WSeTe, atomically thin sheet
functional: RPBE
E_vac − E_CBM: 3.58 eV

MnCr3NbTa in R3m, rhombohedral
functional: MACE-MPA-0 (machine-learned potential)
average volume per atom: 13.7 Å³/atom

SnCdCu2O4 in P-3m1, trigonal
functional: SevenNet-l3i5 (machine-learned potential)
C44: 9.95 GPa
Poisson's ratio (Voigt–Reuss–Hill average): 0.391
longitudinal sound speed in the polycrystalline material: 4.620 km s⁻¹
polycrystalline shear wave velocity: 1.952 km s⁻¹
Debye temperature derived from elastic moduli: 265.4 K

cubic silver(I) oxide in Pn-3m, cubic
functional: DFT (r2SCAN)
min. optical phonon freq. at Γ (imag. as negative): 44.99 1/cm

SnVTi2Se8 in P-3m1, trigonal, (0001) plane strained biaxially by -3.6%
functional: PBE+D3(BJ)
average DOS within approximately ±0.4 eV of the Fermi level: 0.412 states/eV per atom
spin polarization near EF: 17.15 %
maximum site-projected spin moment: 0.955 μ_B
E_strained − E_unstrained: 23.72 meV per atom
avg. in-plane stress (+ = tension): -4.734 GPa

NiCoFe2 in Pmm2, orthorhombic
functional: DFT-PBEsol
theoretical band gap: 0.00 eV

high-temperature clinoenstatite (magnesium metasilicate) in C2/c, monoclinic, (001) plane strained biaxially by +1.5%
functional: PET-MAD-S 1.6 (machine-learned potential)
E_strained − E_unstrained: 2.828 meV per atom
avg. in-plane stress (+ = tension): 2.767 GPa

Al3CuPt in P3m1, trigonal, (0001) plane strained biaxially by -1%
functional: EAM (force field)
remark: doubtful: it relaxed to a cell whose proportions differ from the given one's by over 8%
average volume per atom: 15.6 Å³/atom

Ta2ZrC3 in C2/m, monoclinic
functional: WC
average DOS within approximately ±0.4 eV of the Fermi level: 0.286 states/eV per atom

RbNaLi2Cl6 in Pmm2, at 4.5 GPa
functional: DFT-PBEsol
ρ: 2.857 g/cm3
average distance from each atom to its closest neighbor: 2.471 Å
minimum distance from Rb to its nearest neighbors: 3.266 Å
maximum distance from Rb to its first-shell neighbors: 3.412 Å
change in cell volume: -15.95 %

AlB3N4 in Imm2, orthorhombic, at a pressure of 4 GPa
functional: rev-vdW-DF2
theoretical minimum direct band gap: 2.607 eV

ε-tungsten semicarbide, ε_biax = +3% in the (0001) plane, all other strains zero
functional: DFT (r2SCAN)
average DOS within approximately ±0.2 eV of the Fermi level: 0.604 states/eV per atom
E_strained − E_unstrained: 49.91 meV per atom
avg. in-plane stress (+ = tension): 19.76 GPa

TaW3O8 in P2/m, monoclinic
functional: DFT-PBE
min. optical phonon freq. at Γ (imag. as negative): 90.62 1/cm

indium(III) phosphide, (001) plane strained biaxially by -1.2%
functional: DFT-PBE
theoretical minimum direct band gap: 0.675 eV
experimental value: unstrained InP (F-43m): band gap = 1.34 eV (298 K)

TaHfC2 in P4/mmm, tetragonal
functional: revPBE
enthalpy of formation: -0.85 eV per atom

Mg2ZnO3 in P-3m1, +2% uniaxial strain along [0001]
functional: DFT-PBE
min. optical phonon freq. at Γ (imag. as negative): 121.5 1/cm
average high-frequency dielectric constant: 3.770
mean long-wavelength refractive index: 1.942
Δn (ne − no): -0.005

Sn2Zr3Ca3C2 in P-4m2, tetragonal, (100) plane strained biaxially by +1%
functional: SCAN
average DOS within approximately ±0.2 eV of the Fermi level: 0.500 states/eV per atom

Sn2NiCu4Ag in R3m, rhombohedral, at a pressure of 4 GPa
functional: PET-OMat-S (machine-learned potential)
average volume per atom: 14.6 Å³/atom

zinc(II) oxide
functional: PW91
average volume per atom: 12.2 Å³/atom
experimental value: volume = 11.90 Å³/atom (293 K, diffraction)

Au5In3Se4 in C2/m, monoclinic
functional: DFT-PBE
enthalpy of formation: -0.08 eV per atom

Ta3Zr2C5 in C2/m, monoclinic
functional: DFT-PBEsol
length of lattice vector a: 10.61 Å
b: 3.201 Å
c-axis length: 7.851 Å
ρ: 11.25 g/cm3
average distance from each atom to its closest neighbor: 2.238 Å
lattice parameter β (conventional cell): 119.6 °

Au3Se2 in P-421m, tetragonal
functional: DFT-PBEsol
average DOS within approximately ±0.2 eV of the Fermi level: 0.713 states/eV per atom

AlIn5Li6 in P3m1, trigonal, at a pressure of 10 GPa
functional: DFT-PBE
theoretical band gap: 0.00 eV

LiO4Cl in Cmcm, orthorhombic
functional: PBE0@PBE
theoretical minimum direct band gap: 9.053 eV

ZrHfBa2O6 in P4/mmm, tetragonal
functional: DFT-PBE
theoretical band gap: 3.38 eV

LiInO in P4/mmm, tetragonal
functional: DFT (LDA)
average volume per atom: 12.7 Å³/atom

ScB2N3 in Fmm2, orthorhombic, in the unit cell of AlB2N3
functional: DFT (LDA)
average DOS within approximately ±0.2 eV of the Fermi level: 0.190 states/eV per atom

PtGeSTe in R3m
functional: PET-OMat-S (machine-learned potential)
C44: 37.73 GPa
Poisson's ratio (Voigt–Reuss–Hill average): 0.342
longitudinal sound speed in the polycrystalline material: 3.474 km s⁻¹
polycrystalline shear wave velocity: 1.704 km s⁻¹
Debye temperature derived from elastic moduli: 207.6 K

ordered Sc0.5In0.5N in R-3m, rhombohedral, ε_biax = +2% in the (10-10) plane, all other strains zero
functional: DFT-PBEsol
remark: without LO-TO splitting
ω_max(Γ): 545 1/cm

HfNb2TiO8 in Cmm2
functional: MACE-MPA-0 (machine-learned potential)
average volume per atom: 12.1 Å³/atom

ordered Sn0.25Ge0.75Se in Pm, monoclinic, [010] axis strained uniaxially by -2.4%
functional: rev-vdW-DF2
average volume per atom: 24.4 Å³/atom

YSc2N3 in P-3m1, -3% biaxial strain in the (0001) plane
functional: DFT-PBEsol
average DOS within approximately ±0.2 eV of the Fermi level: 0.039 states/eV per atom
E_strained − E_unstrained: 32.09 meV per atom
avg. in-plane stress (+ = tension): -14.49 GPa